Calculated properties

Calculations on ordered Cd0.5Hg0.5Te [P4/mmm] with GGA-PBEsol yield an average DOS within approximately ±0.4 eV of the Fermi level of 0.422 states/eV per atom. With MACE-MPA-0 (machine-learned potential), we obtain for HfTi5N6 [P-31m] a polycrystalline shear modulus in the Voigt-Reuss-Hill approximation of 140.4 GPa, a Young's modulus (Voigt–Reuss–Hill average) of 359.2 GPa, a second-order elastic constant C11 of 488.5 GPa, a second-order elastic constant C12 of 145.1 GPa, a second-order elastic constant C13 of 156.9 GPa and a second-order elastic constant C33 of 543.5 GPa. With PBE+D3(BJ), we obtain for ordered SnSSe0.5Te0.5 [P3m1] (+1.5% biaxial strain parallel to (0001), zero out-of-plane strain) an average nearest-neighbor distance ⟨dNN⟩ of 2.720 angstrom, a shortest Te nearest-neighbour distance of 2.931 angstrom and a distance from Te to its farthest first-shell neighbor of 2.931 angstrom. Calculations on CsCl-type CsBr with PET-OMat-S (machine-learned potential) yield a cell volume per atom of 42.4 Å^3/atom. With GGA-PBEsol, we obtain for Ni4TiSnO8 [F-43m] (remark: not the ground state; without LO-TO splitting) an ω_max(Γ) of 673 1/cm. With PBE+D3(BJ), we obtain for ordered WReSe3.5Te0.5 [Pm] an average DOS within approximately ±0.4 eV of the Fermi level of 0.370 states/eV per atom. With DFT-LDA, we obtain for a nanosheet of BiSbSe3 (both in-plane lattice constants changed by +1.2%) (remark: doubtful) an ionization energy of 5.99 eV. Calculations on KLaZr2O6 [Pmm2] with GGA-PBE yield a me* of 0.85 m_e. With MACE-MPA-0+D3(BJ) (machine-learned potential), we obtain for K5SeCl3 [P-62m] a cell volume per atom of 41.9 Å^3/atom. Measurements on SiC (P63mc) find a = 3.073, c = 10.05 Å (4H) and a density of 3.21 g/cm³ (4H). With GGA-PBE, we obtain for 4H-SiC an a-axis lattice constant of 3.100 angstrom, a c lattice constant of 10.15 angstrom, a volumetric mass density of 3.152 g/cc and an average nearest-neighbor distance ⟨dNN⟩ of 1.898 angstrom. With MACE-MPA-0 (machine-learned potential), we obtain for Ge7C [P3m1] a cell volume per atom of 20.7 Å^3/atom. With PBE+D3(BJ), we obtain for SnCSi2Se8 [P3m1] (remark: doubtful: it includes the strain energy of another functional's geometry) an E_f of 0.49 eV per atom. Calculations on TaNb [Cmmm] with PBE+SOC yield a cell volume per atom of 18.2 Å^3/atom. With rev-vdW-DF2, we obtain for PbZnSSe [P-6m2] a calculated direct gap Eg,dir of 0.987 eV. With SevenNet-0 (machine-learned potential), we obtain for La2GeSiO7 [Cm] (remark: without LO-TO splitting) an ω_max(Γ) of 930 1/cm. When unstrained AlYO3 (Pnma) is measured, the static permittivity is 16 (298 K). With GGA-PBEsol, we obtain for AlYO3 [P3m1] (-1% biaxial strain parallel to (0001)) a static dielectric constant of 12.6. Calculations on Ag2CuSb [Pmn2_1] with PBE+D3 yield a cell volume per atom of 18.1 Å^3/atom. Calculations on Zr2TiPtSi4 [Pm] (+2% biaxial strain parallel to (001)) with GGA-PBE yield a cell volume per atom of 17.0 Å^3/atom. With PW91, we obtain for Cu3Au-type Pt3Zn a Poisson's ratio (Voigt–Reuss–Hill average) of 0.361, a longitudinal acoustic velocity (polycrystalline average) of 4.079 km s⁻¹, an aggregate shear-wave velocity VS of 1.903 km s⁻¹ and a ΘD (elastic) of 257.5 K. Calculations on LaRhSi3 [I4mm] ([100]–[001] shear strain: +1.2%) with GGA-PBEsol (remark: without LO-TO splitting) yield an ω_max(Γ) of 369 1/cm. With SCAN, we obtain for GdScO3 [Pnma] a net magnetization of 1.40 μB per atom. Calculations on InAl2N3 [Cc] (-1.5% biaxial strain parallel to (010)) with GGA-PBEsol yield an a-axis lattice constant of 9.592 angstrom, a length of lattice vector b of 5.701 angstrom, a c lattice constant of 6.016 angstrom, a volumetric mass density of 4.990 g/cc, an average nearest-neighbor distance ⟨dNN⟩ of 1.919 angstrom and a shortest N nearest-neighbour distance of 1.867 angstrom. With SevenNet-0 (machine-learned potential), we obtain for TiBiMn2O6 [R3] (remark: without LO-TO splitting) an ω_max(Γ) of 587 1/cm. With EAM (force field), we obtain for MoFe [Cmme] (-1% uniaxial strain along [100]) a strain-induced change in total energy of 0.976 meV/atom and a uniaxial stress (+ tensile, − compressive) of -2.247 GPa. Calculations on ordered GaSe0.5S0.5 [P-6m2] with revPBE+D3(BJ) yield a me* of 0.17 m_e. With LAK, we obtain for ordered SrHf0.5Ti0.5O3 [Pmm2] (remark: doubtful) a hole effective mass (harmonic mean over directions) of 1.408 m_e. Calculations on ordered Ba0.5Sr0.5ZrO3 [P4/mmm] with GGA-PBEsol yield a ΔE relative to the Amm2 configuration of 1.866 meV/atom. Calculations on ordered PbS0.5Se0.25Te0.25 [Pm] with optB88-vdW yield a hole effective mass (harmonic mean over directions) of 0.252 m_e, a polycrystalline shear modulus in the Voigt-Reuss-Hill approximation of 14.26 GPa, a Young's modulus (Voigt–Reuss–Hill average) of 37.24 GPa and a Poisson's ratio (Voigt–Reuss–Hill average) of 0.306. Calculations on ScMn2Sb2 [P-3m1] with PET-OMat-S (machine-learned potential) yield a cell volume per atom of 22.6 Å^3/atom. Calculations on Pt3PdSi4 [Pm] (+2.4% biaxial strain in the (100) plane, other dimensions held) with GGA-PBEsol yield an average DOS within approximately ±0.2 eV of the Fermi level of 0.251 states/eV per atom, a strain-induced change in total energy of 21.00 meV/atom and a mean in-plane stress σ∥ (positive = tensile) of 8.968 GPa. In the lab, ZnIn2S4 (Fd-3m) shows a volume of 21.21 Å³/atom (diffraction). Calculations on cubic ZnIn2S4 [Fd-3m] with GGA-PBEsol yield a cell volume per atom of 21.1 Å^3/atom. When unstrained Ta2O5 (phase not stated) is measured, the density is 8.2 g/cm³ (printed as specific gravity). Calculations on Ta2O5 [Pmm2] (-1.2% [010] uniaxial strain) with GGA-PBEsol yield an a-axis lattice constant of 3.827 angstrom, a length of lattice vector b of 7.219 angstrom, a c lattice constant of 6.215 angstrom, a volumetric mass density of 8.548 g/cc, an average nearest-neighbor distance ⟨dNN⟩ of 1.929 angstrom and a shortest O nearest-neighbour distance of 1.918 angstrom.